Calculated properties

Calculations on MgGeP$_{2}$ (magnesium germanium phosphide) [I$\bar{4}$2d] with r2SCAN+rVV10 yield a V/N of 21.9 Å³ per atom.
Calculations on Ge$_{3}$U$_{5}$ [P6$_{3}$/mcm] with PBE yield a V/N of 21.6 Å³ per atom. When it is measured, the volume is 23.05 Å³/atom (diffraction).
With r2SCAN+U+rVV10, we obtain for Rb2MnCl5 [P4/nmm] (remark: the magnetic order is undecided) a max. atomic moment of 3.70 μB, a saturation magnetisation μ_0M_s of 0.20 T and a magnetic energy difference ΔE = E$_{other}$ − E$_{FM}$ (lowest-energy other order) of 0.0 meV per magnetic atom.
With r2SCAN, we obtain for PtTl$_{2}$ [I4/mcm] a crystal density of 14.80 g cm⁻³, an E$_{compound}$ − E$_{competing}$ phases of 25 meV/atom, a cohesive energy of 3.39 eV atom⁻¹ and an electronic density of states at the Fermi level N(E$_{F}$) of 0.36 per eV per atom.
With QSGW, we obtain for Na$_{3}$BO$_{3}$ (sodium orthoborate) [Cmc2$_{1}$] a lowest direct quasiparticle bandgap at the QSGW level of 8.98 eV.
Calculations on Fe2Sn3S6 [P31m] with HSE06 yield a calculated band gap of 1.57 eV.
With PET-MAD corrected by r2SCAN, we obtain for AlVO$_{4}$ (aluminum vanadate) [P$\bar{1}$] (temperature: 800) a CTE anisotropy Δα (max − min over a, b and c) between 300 K and 800 K, from MD using a DFT-corrected force field of 3.3 10⁻⁶/K.
Calculations on GdOF (gadolinium oxyfluoride) [I4/m] (gap: HSE06, wavelength: 589, thickness: 500) with r2SCAN yield a calculated E$_{P}$ at the smallest direct gap of 0.00 eV.
Calculations on double perovskite La$_{2}$LiO$_{6}$Ru with r2SCAN yield a crystal density of 6.51 g cm⁻³ and a cohesive energy of 5.99 eV atom⁻¹.
With PBE, we obtain for B2 AuZn [Pm$\bar{3}$m] a formation enthalpy of -0.21 eV atom⁻¹. When it is measured, the formation enthalpy is -46.1 kJ/mol (298 K).
Calculations on O$_{7}$TcV$_{2}$ [Cmmm] with r2SCAN+U yield a crystal density of 3.54 g cm⁻³ and an E$_{compound}$ − E$_{competing}$ phases of -2 meV/atom.
With HSE06+D3, we obtain for Li$_{2}$ZrF$_{6}$ (lithium hexafluorozirconate) [R$\bar{3}$] a calculated band gap of 8.77 eV.
Calculations on α-manganese tetrafluoride with HSE06 yield a magnetic moment of 0.00 Bohr magnetons per atom.
Calculations on AlGeTe [P$\bar{3}$m1] with r2SCAN with spin-orbit coupling yield an electronic band gap E$_{g}$ at the r²SCAN+SOC level of 0.84 eV.
With r2SCAN, we obtain for Lu5IrSb3 [P63/mcm] a crystal density of 10.96 g cm⁻³, an E$_{compound}$ − E$_{competing}$ phases of 153 meV/atom, a cohesive energy of 4.98 eV atom⁻¹ and an electronic density of states at the Fermi level N(E$_{F}$) of 0.54 per eV per atom.
Calculations on Li$_{3}$BN$_{2}$ (lithium boron nitride) [C2/m] with DD-r2SCANH yield an offset of the lowest direct gap above the band gap computed with DD-r²SCANH of 0.84 eV.
Calculations on BaMn$_{2}$O$_{3}$ [Immm] with r2SCAN+U yield a crystal density of 5.75 g cm⁻³ and an E$_{compound}$ − E$_{competing}$ phases of -16 meV/atom.
With r2SCAN, we obtain for Y2Pt2AuPb2 [P-4m2] a formation enthalpy of -0.81 eV atom⁻¹.
Calculations on Lu2Au [Pnma] with r2SCAN yield a formation enthalpy of -0.71 eV atom⁻¹.
With HSE06, we obtain for Cs$_{34}$S$_{24}$Sr$_{7}$ [P1] a calculated band gap of 2.90 eV.
Calculations on Bi$_{2}$Te$_{3}$ (bismuth telluride) [C2/m] with PBE yield a V/N of 36.4 Å³ per atom. When Bi2Te3 (R-3m) is measured, the volume is 33.87 Å³/atom (diffraction).
Calculations on FeO(SO4) [C2/c] with r2SCAN yield a crystal density of 3.45 g cm⁻³ and a cohesive energy of 4.45 eV atom⁻¹.
With r2SCAN, we obtain for KBiF4 [I41/amd] a formation enthalpy of -2.77 eV atom⁻¹.
With r2SCAN+U, we obtain for CrFeO$_{3}$ [R$\bar{3}$] a magnetic moment of 0.40 Bohr magnetons per atom.